rhombohedral NiS(112̄0)/rhombohedral RbLuS₂(101̄4) by r²SCAN+rVV10 (remark: this method failed a lab check: work of separation) -> work of separation 0.575 J/m²
orthorhombic Sr₂Ge(001)/orthorhombic NaMgF₃(010) by r²SCAN+rVV10 -> work of separation 0.654 J/m², shortest distance across 2.49 Å, interface dipole 0.360 eV
PtTeS/HfSeS vdW heterojunction by r²SCAN+rVV10 with HSE06 band edges (remark: this method failed a lab check: barrier for holes) -> hole barrier from the lower sheet into the upper 0.328 eV
tetragonal TiAl₃(101)/tetragonal NbO₂(101) Schottky contact by r²SCAN+rVV10 with HSE06 band edges (remark: this method failed a lab check: a barrier's change between two metals on one substrate) -> electron barrier 0.431 eV, hole barrier 1.09 eV
hexagonal Ta₄AlC₃(0001)/hexagonal YSF(0001) by r²SCAN+rVV10 (remark: this method failed a lab check: work of separation) -> work of separation 1.11 J/m²
Fm-3m Au(100) on P42/mnm FeGa3(001), fit 2 by r²SCAN+rVV10 with HSE06 band edges (remark: this method failed a lab check: a barrier's change between two metals on one substrate) -> electron barrier 0.368 eV, hole barrier 0.553 eV
monolayer MoSe₂ in contact with As(011̄2) by r²SCAN+rVV10 with HSE06 band edges (remark: this method failed a lab check: a barrier's change between two contacts, against spectra) -> electron barrier 0.661 eV, hole barrier 1.14 eV
orthorhombic NbB(010)/cubic MgO(100) Schottky contact by r²SCAN+rVV10 with HSE06 band edges (remark: this method failed a lab check: a barrier's change between two metals on one substrate) -> electron barrier 2.11 eV, hole barrier 4.59 eV
Zn(0001) coating on CaO(001) by r²SCAN+rVV10 -> spacing 2.83 Å
orthorhombic Ag₃Sn(001)/orthorhombic ZnCl₂(110) by r²SCAN+rVV10 (remark: this method failed a lab check: work of separation) -> work of separation 0.583 J/m²
BiOI/WSi₂N₄ vdW heterojunction by r²SCAN+rVV10 with HSE06 band edges -> electron barrier from the lower sheet into the upper -1.83 eV
hexagonal Mo₂GaC(0001)/tetragonal ZnGeAs₂(110) by r²SCAN+rVV10 (remark: this method failed a lab check: work of separation) -> work of separation 3.25 J/m²
rhombohedral Bi(011̄2)/monoclinic Mg₃P₂O₈(011) by r²SCAN+rVV10 -> shortest distance across 2.65 Å, interface dipole -0.185 eV
orthorhombic RuB₂(110)/orthorhombic InOF(100) by r²SCAN+rVV10 -> shortest distance across 1.42 Å, interface dipole -0.302 eV
CuZn(110) coating on Al-terminated Ti₂AlC(0001) by r²SCAN+rVV10 -> work of separation 2.66 J/m², work of adhesion (at most twice the metal's surface energy) 2.66 J/m², contact angle 49.7 degrees, spacing 2.04 Å
Im-3 IrP3(100) on I-4 Cu2ZnSnS4(001) by r²SCAN+rVV10 with HSE06 band edges -> valence offset (film less substrate) 1.03 eV, conduction offset (film less substrate) 0.393 eV
In2Se3-tet/WS₂ vdW heterojunction by HSE06 with r²SCAN's spin-orbit shift -> calculated lower sheet's gap 2.04 eV, calculated upper sheet's gap 1.50 eV
tetragonal Nb₅Si₃(110)/orthorhombic Ca₂Al₂O₅(010) Schottky contact by r²SCAN+rVV10 with HSE06 band edges (remark: this method failed a lab check: a barrier's change between two metals on one substrate) -> electron barrier 1.40 eV, hole barrier 3.89 eV
cubic KHgF₃(110)/tetragonal AlInP₂(112) [zincblende (110)] stack by r²SCAN+rVV10 with HSE06 band edges -> valence offset (film less substrate) -0.919 eV, conduction offset (film less substrate) -0.939 eV
rocksalt zirconium nitride by DFT (PBEsol) -> bulk modulus 270 GPa [lab value: bulk modulus = 248 GPa]
rhombohedral RbLaSe₂(0001)/hexagonal WSe₂(0001) stack by r²SCAN+rVV10 with HSE06 band edges -> valence offset (film less substrate) 1.01 eV, conduction offset (film less substrate) 2.46 eV
cubic CsBr(100)/cubic SrTiO₃(100) by r²SCAN+rVV10 -> work of separation 0.264 J/m², shortest distance across 2.77 Å, interface dipole -0.0250 eV
cubic SrO(100)/cubic LaN(100) stack, fit 2 by r²SCAN+rVV10 with HSE06 band edges -> valence offset (film less substrate) -2.37 eV, conduction offset (film less substrate) 1.76 eV
I41/amd Sn(100) on P63/mmc WB2(0001), fit 2 by r²SCAN+rVV10 -> work of separation 3.26 J/m², shortest distance across 2.79 Å, contact potential -0.768 eV